DFT results

Within r2SCAN, delafossite LaCuO2 (R-3m) (+2% uniaxial strain along [11-20]) is found to have a lowest optical phonon at the zone centre (negative if imaginary) of 112.7 cm⁻¹. Within HSE06+D3(BJ), ordered NbS0.75Se1.25 (P3m1) is found to have a density of states within about 0.4 eV of the Fermi level of 0.604 states/eV per atom, a shear modulus (Hill average) of 26.78 GPa, a Young's modulus (Hill average) of 70.01 GPa, an elastic constant C11 of 184.7 GPa, an elastic constant C12 of 61.25 GPa and an elastic constant C13 of 13.20 GPa. W6Ti (R-3m) was studied in PBEsol, where its lowest optical phonon at the zone centre (negative if imaginary) equals 135.3 cm⁻¹, its resistivity from phonons at 300 K (in the basal plane) equals 4.710 μΩ cm, its resistivity from phonons at 300 K (along c) equals 5.746 μΩ cm, its electron-phonon coupling constant λ equals 0.176 and its electrons' mean free path at 300 K equals 21.85 nm. Bi2Mg2Sr (I4/mmm) (+2% equibiaxial strain in (001), other strain components zero) was studied in PBEsol (remark: without LO-TO splitting), where its highest zone-center phonon equals 230 cm-1. Within PBEsol, Zn4AgAu3 (R-3m) (under an applied pressure of 20 GPa) (remark: without LO-TO splitting) is found to have a highest zone-center phonon of 209 cm-1. A15 Ta3Au (Pm-3n) (-0.5% uniaxial strain along [001]) was studied in EAM (force field), where its volume equals 19 Å³/atom. In experiments on unstrained Ta3Au (Pm-3n), the volume is 17.78 Å³/atom (diffraction). SbRh3 (Pm-3m) was studied in HISS, where its lowest optical phonon at the zone centre (negative if imaginary) equals 130.4 cm⁻¹. Within HISS, NiPdZn2 (P4/mmm) (remark: doubtful) is found to have a density of states within about 0.2 eV of the Fermi level of 0.166 states/eV per atom and a mean Fermi velocity of 8.762 10⁵ m/s.